La2Co2O5 (space group #46) | HSE06 hybrid DFT | calculated band gap: 3.4 eV
EuCu4Al8 (space group #139) | r2SCAN meta-GGA | largest atomic moment: 6.73 μB | magnetisation: 0.00 T | size of the spin polarisation at Fermi level: 0.0 % | lead of parallel spins over the best other order: -12 meV per magnetic atom
GdAsS (space group #62) | r2SCAN meta-GGA | shear modulus: 58 GPa | Young's modulus: 142 GPa
Nb5GaSn2 (space group #140) | DFT (PBE) | magnetic moment: 0.0 μB per atom
Fe3VO6 (space group #2) | r²SCAN+U | volume: 11 Å³ per atom
HfCrB4 (space group #65) | DFT (PBE) | volume: 9 Å³ per atom
CsAlTiO4 (space group #160) | r2SCAN meta-GGA | density: 3.25 g/cm³ | energy above competing phases: 61 meV/atom | cohesive energy: 5.92 eV/atom
BeTe (space group F-43m) | DFT (PBE) | volume: 23 Å³ per atom
Mn2CoSb2 (space group Ibam) | r2SCAN meta-GGA | magnetic moment: 1.8 μB per atom
thallium vanadium sulfide (space group #217) | r²SCAN, on the structure from r²SCAN+rVV10 | electronic permittivity in r2SCAN: 7.46
Tl2MnVCl6 (space group #225) | r2SCAN meta-GGA | volume: 25 Å³ per atom
caesium hydride (space group #63) | G0W0 with the Bethe-Salpeter equation (from r²SCAN) | calculated optical gap by G0W0 and the Bethe-Salpeter equation: 4.14 eV | energy of the lowest direct exciton by G0W0 and the Bethe-Salpeter equation: 4.21 eV | calculated binding energy of the exciton that the optical gap counts: 0.52 eV; vs experimental value: CsH (Fm-3m): band gap = 4.4 eV (at zero pressure)
Lu2Ru3Zn (space group #194) | r2SCAN meta-GGA | formation energy: -0.4 eV per atom
titanium silicocarbide MAX phase | r2SCAN meta-GGA | density: 4.51 g/cm³ | energy above competing phases: -9 meV/atom | cohesive energy: 6.59 eV/atom | states at Fermi level: 0.36 per eV per atom; vs experimental value: density = 4.51 g/cm³ (ceramic, bulk density, near fully dense, minor TiC and TiSi2, immersion)
mercuric selenide (space group #205) | DFT (PBE) | magnetic moment: 0.0 μB per atom
Cr3O5 (space group #15) | r²SCAN+U | lead of parallel spins over the best other order: 14 meV per magnetic atom
Hf2VN3 (space group #164) | r2SCAN meta-GGA | shear modulus: 175 GPa | Young's modulus: 424 GPa
MnSiP2 (space group I-42d) | r²SCAN+rVV10 | density: 3.10 g/cm³ | energy above competing phases: 2 meV/atom | cohesive energy: 4.22 eV/atom
U2W3Si4 (space group #14) | DFT (PBE) | density: 12.57 g/cm³ | energy above competing phases: -35 meV/atom | cohesive energy: 6.53 eV/atom | states at Fermi level: 1.27 per eV per atom
Zn2GaPN4 (space group #82) | r²SCAN+rVV10 | volume: 11 Å³ per atom
NaLiHgS2 (space group #156) | DD-RSH-CAM with spin-orbit coupling | calculated excess of the least direct gap over the band gap by DD-RSH-CAM: 0.00 eV
PdZrF6 (space group #148), compare: mixture | DFT-LDA | volume in LDA: 13.91 Å³ per atom | formation energy in LDA: -2.843 eV per atom | largest moment on an atom in LDA: 1.31 μB
Gd2MgZn (space group #225) | r2SCAN meta-GGA | largest atomic moment: 7.36 μB | magnetisation: 1.80 T | size of the spin polarisation at Fermi level: 0.0 % | lead of parallel spins over the best other order: 5.4 meV per magnetic atom
MnGa2Se4 (space group I-4) | r2SCAN meta-GGA | density: 4.81 g/cm³ | energy above competing phases: -16 meV/atom | cohesive energy: 3.51 eV/atom
β-tin Ge (space group I41/amd) | DFT (PBE) | formation energy: 0.2 eV per atom
Sc2CuGa8 (space group #123) | r2SCAN meta-GGA | bulk modulus: 85 GPa
Ca4La2CTe5 (space group #164) | HSE06 hybrid DFT | calculated band gap: 0.8 eV
FeOs2Be3 (space group #194) | DFT (PBE) | magnetic moment: 0.1 μB per atom
Li2Al2SeS3 (space group Pc) | DD-r²SCANH with spin-orbit coupling | calculated band gap: 6.0 eV
Cs2Au2SnS4 (space group Fddd) | DFT (PBE) | volume: 33 Å³ per atom; vs experimental value: volume = 29.98 Å³/atom (diffraction)
Li2SiH6 (space group P-31m) | HSE06 hybrid DFT | calculated least direct gap: 4.29 eV | density: 1.15 g/cm³
palladium(III) chloride (space group #15) | r²SCAN+rVV10 | volume: 22 Å³ per atom